Computed values

1. Al2 Co3 Fe1 [P-3m1]: DFT-PBE magnetic moment per atom 0.8 μB per atom
2. Au3 Cu1 [P4/mmm], (110) slab, 8.1 Å thick film: DFT-PBEsol calculated E_g 0.0 eV; vs measured: bulk Au3 Cu1 (ordered L1_2, Pm-3m): band gap = 0 eV (metallic, no gap)
3. ordered Mg0.25Zn0.75O [R3m]: SevenNet-l3i5 (machine-learned potential) mean atomic volume 12 Å³/atom
4. Se2 Te1 [P4_32_12], point defect Va_{Te}[0], supercell size: 24 atoms, chemical potential limit: Se-rich: PET-MAD-S 1.6+D3(BJ) (machine-learned potential) defect formation enthalpy ΔH_f 0.9 eV
5. C3 Hf1 Ta2 [P-3m1]: SevenNet-0 (machine-learned potential) formation energy from the elements -0.8 eV atom⁻¹
6. Li2 N2 Sn1 [P-3m1], (10-11) slab, 5.1 Å thick film: revTPSS electron affinity 2.6 eV
7. ordered MoS0.75Se1.25 [P3m1], point defect Nb_{Mo} (site 2 of 4), 1 out of 12: DFT-PBEsol (remark: doubtful) total magnetization of the cell 0.000 μB, maximum atom-resolved spin moment 0.000 μB
8. Pt1 S4 Sn1 [P2/m], 2D form, 1-layer slab: GLLB-SC calculated E_g (direct) 2.535 eV
9. Bi3 Sb1 Te6 [Pm]: HSE06@PBE calculated E_g (direct) 0.438 eV
10. ordered Hf0.5Zr0.5O2 [P2_1/m], (010) slab, 3.6 Å thick film: HSE06@PBE VBM depth below vacuum 7.4 eV
11. C1 Hf1 N2 Ti2 [I4/mmm]: vdW-DF-cx density of states N(E) averaged over approximately E_F ± 0.4 eV 0.364 states/eV per atom
12. dhcp Al [P63/mmc], (10-10) surface, 9.9 Å film: DFT-PBE density of states N(E) averaged over approximately E_F ± 0.2 eV 0.437 states/eV per atom
13. Cu2 Ni1, (010) surface slab, approx. thickness 11 Å, Al instead of the outermost Cu: DFT-PBEsol work function 4.7 eV
14. B11 TiCu, (100) slab, 6.3 Å thick film: DFT-PBE density of states N(E) averaged over approximately E_F ± 0.2 eV 1.107 states/eV per atom
15. ZnCdNi4O8 [F-43m]: DFT (LDA) mean atomic volume 10 Å³/atom
16. ordered MoS1.25Te0.75 [P3m1], point defect Se_{S} (site 1 of 5), 1 out of 20: DFT (LDA) (remark: doubtful: it includes the strain energy of another functional's geometry) substitution energy 0.5 eV
17. Ga2 S4 Zn1 [I-42m], (101) slab, 18.6 Å thick film: DFT-PBEsol VBM depth below vacuum 6.3 eV
18. 4H-Ag: PET-OMat-S (machine-learned potential) highest zone-center phonon frequency of the computed cell 157.8 cm^-1
19. 1T-TiSe2 [P-3m1], Sn substituting for Ti, 1 in 9: r2SCAN+D3(BJ) density of states N(E) averaged over approximately E_F ± 0.4 eV 0.274 states/eV per atom
20. zinc-blende AlAs [F-43m], (110) surface, 8.0 Å film: DFT-HSE06 electron affinity 4.0 eV; vs measured: AlAs (F-43m): electron affinity = 3.5 eV (300 K)
21. Hg5STe4 [Imm2], (100) surface, 4.5 Å film: PBE+D3 VBM depth below vacuum 5.2 eV
22. monoclinic Cu2GeS3 [Cc], (010) slab, 11.1 Å thick film: DFT-r2SCAN calculated E_g 0.6 eV; vs measured: bulk Cu2GeS3 (Cc): band gap = 1.65 eV (powder, 295 K, quantum-efficiency edge)
23. ilmenite CdTiO3, (10-11) slab, 13.0 Å thick film: DFT-PBEsol electron affinity 3.5 eV
24. As1 Ga1 Mo1 [I4mm], (100) slab, 8.2 Å thick film: DFT-r2SCAN work function 4.5 eV
25. CsCl-type ZrRu, (110) slab, 4.6 Å thick film: DFT-PBEsol surface energy per unit area 2.1 J m-2
26. tetragonal ZrO2, (100) slab, 7.2 Å thick film: PBE0@PBE VBM depth below vacuum 7.6 eV
27. C3 Hf1 Nb1 Ta1 [I4mm], (110) slab, 9.0 Å thick film: DFT-r2SCAN density of states N(E) averaged over approximately E_F ± 0.2 eV 0.228 states/eV per atom
28. ordered Ga0.8Al0.2N [I-4], (100) slab, 14.1 Å thick film: HSE06@PBE calculated E_g 0.8 eV; vs measured: Ga0.8Al0.2N (alloy, P63mc): band gap = 3.81 eV (film, photoluminescence peak)
29. ordered Sn0.0625Ge0.0625Si0.875 [R3]: WC (remark: doubtful: it includes the strain energy of another functional's geometry) formation energy from the elements 0.1 eV atom⁻¹
30. L12 Ni3Fe [Pm-3m], (111) surface, 4.0 Å film: DFT-PBE (remark: doubtful: it includes the strain energy of another functional's geometry) surface energy per unit area 2.0 J m-2
31. B2 RuAl [Pm-3m], substitutional vanadium impurity at the Al site, 1 out of 16: PET-OMat-S (machine-learned potential) substitution energy -0.1 eV
32. ordered ZnS0.5Se0.5 [R3m], (11-20) slab, 3.9 Å thick film: DFT-PBE electron affinity 3.2 eV